DFT results

revPBE run on Tl₉Sb₂AsS₉ in P3m1, No. 156 finished: average electron effective mass = 0.58 m₀
EAM (force field) run on Fe2CoPt in Cmcm finished: bulk modulus B = 241 GPa
PBE run on MgGeN₂ (magnesium germanium nitride) in R3m, No. 160 (remark: without LO-TO splitting) finished: top zone-centre optical mode = 773 1/cm
r²SCAN run on In₂PSb in R3m, No. 160, at a pressure of 8 GPa finished: average volume per atom = 27.0 Å³/atom
PBE run on In₂GaAlO₆ in Cm, No. 8, -1% uniaxial deformation along [010] finished: directional harmonic mean hole mass ⟨1/m_h*⟩⁻¹ = 2.856 m₀
PBEsol+SOC run on Pb₃SSe₂ in P3̄m1, No. 164 (remark: doubtful: it includes the strain energy of another functional's geometry) finished: formation energy = -0.29 eV per atom
PBEsol run on Cu₂InAlO₄ in P2/m, No. 10 finished: directional harmonic mean hole mass ⟨1/m_h*⟩⁻¹ = 1.123 m₀, Hill shear modulus = 54.74 GPa, E_VRH = 146.9 GPa, ν_H = 0.342, longitudinal sound velocity v_l (polycrystalline) = 6.229 km s⁻¹
PBE run on ScBAs₂ in Cm, No. 8, -1.5% isotropic strain within the (001) plane finished: distance from scandium to the furthest atom in its first coordination sphere = 3.395 Å
PBEsol run on Sc3GaAl2N6 in Cm finished: formation energy = -1.41 eV per atom
PET-MAD-S 1.6 (machine-learned potential) run on SnPbSi in Pm (remark: without LO-TO splitting) finished: top zone-centre optical mode = 415 1/cm
PBEsol run on KS (dipotassium disulfide) in P6₃/mmc, No. 194 finished: average volume per atom = 29.2 Å³/atom
r2SCAN+rVV10 run on WMo₃Te₈ in Pm, No. 6 (remark: doubtful: it includes the strain energy of another functional's geometry) finished: formation energy = -0.22 eV per atom
PBE+U run on LiMnBiF6 in P321 finished: computed E_CBM − E_VBM over the mesh k-points only (may exceed the true E_g, taken as 0 if below 0.1 eV) = 3.88 eV
PBE run on HfZrO₄ (HZO) in P2₁, No. 4 finished: computed minimum direct band gap = 4.148 eV
PET-OMat-S (machine-learned potential) run on Na₆InAuS₄ in R3̄, No. 148 finished: lowest zone-center optical phonon frequency (negative if imaginary) = -68.50 1/cm
PBEsol run on Sc2TiSiO7 in Cm, +1% uniaxial strain along [100] finished: lattice parameter a = 6.466 Å, unit-cell edge length b = 8.629 Å, c-axis lattice parameter = 4.939 Å, theoretical density = 3.420 g/cm3, mean nearest-neighbor separation = 1.779 Å, shortest Si–neighbor distance in the first coordination shell = 1.633 Å
PBE run on open-framework silicon (Si24) in Cmcm, No. 63, at a pressure of 4 GPa finished: distance from silicon to the furthest atom in its first coordination sphere = 2.366 Å, volume change = -4.608 %
PBE+U run on Ba₂Cr₂MnO₈ in C2/m, No. 12 finished: highest spin magnetic moment among all atomic sites = 3.160 μB
PBE run on HfTi3O8 in P2/m, -1% biaxial strain in the (001) plane (remark: doubtful) finished: average electron effective mass = 0.89 m₀
LDA run on Mg2ZnO3 in P-3m1 finished: lattice parameter a = 2.963 Å, c-axis lattice parameter = 7.223 Å, theoretical density = 4.899 g/cm3, mean nearest-neighbor separation = 2.083 Å, shortest O–neighbor distance in the first coordination shell = 2.073 Å, distance from oxygen to the furthest atom in its first coordination sphere = 2.113 Å
HSE06 run on BaTiO₃ (barium titanate) in Amm2, No. 38 finished: computed band gap = 3.82 eV; vs expt.: BaTiO3 (P4mm): band gap = 3.2 eV
PBE run on AgSn in Pmmn, No. 59 (remark: without LO-TO splitting) finished: top zone-centre optical mode = 119 1/cm
LDA (VWN) run on MnFe₃ in P2/m, No. 10, +2.25% shear, axes [001] and [010] finished: net magnetic moment μ = 1.69 μ_B/atom
PBE0@PBE run on orthorhombic indium monosulfide in Pnnm, No. 58 finished: computed minimum direct band gap = 2.875 eV; vs expt.: smallest direct gap = 2.58 eV (orthorhombic, single crystal, 10 K, optical absorption)
PET-OMat-S (machine-learned potential) run on zircon-type hafnium silicate, +3.38% shear, axes [100] and [001] finished: lowest zone-center optical phonon frequency (negative if imaginary) = 141.8 1/cm
PET-OMAD-S (machine-learned potential) run on YSc₂AlN₄ in P1, No. 1, 58% unlike-species pairs, P1 ordering finished: formation energy = -1.70 eV per atom
PBE run on Re₂S₃Te in P3m1, No. 156 finished: net magnetic moment μ = 0.08 μ_B/atom
PBEsol run on Ni4SiPd3 in Pm, no spin finished: computed band gap = 0.00 eV
PBE run on MgZnO₂ in Pmmn, No. 59, +3.6% uniaxial deformation along [001] finished: average volume per atom = 10.1 Å³/atom
PBE+U run on CaFe2O4-type CaCo₂O₄ finished: highest spin magnetic moment among all atomic sites = 0.000 μB
PBE run on HfNbTi2O8 in Pm, +1.2% shear strain between [100] and [010] finished: mean nearest-neighbor separation = 1.995 Å, shortest Nb–neighbor distance in the first coordination shell = 1.958 Å, distance from niobium to the furthest atom in its first coordination sphere = 2.062 Å
PBEsol run on FeNi₃ in Cmmm, No. 65 finished: DOS near E_F (about ±0.2 eV) = 1.058 states/eV per atom, spin polarization around the Fermi energy = -69.20 %, highest spin magnetic moment among all atomic sites = 2.632 μB; vs expt.: FeNi3 (Pm-3m): ordered moment = 3 μB (for Fe, ordered alloy, approximate value, neutron scattering)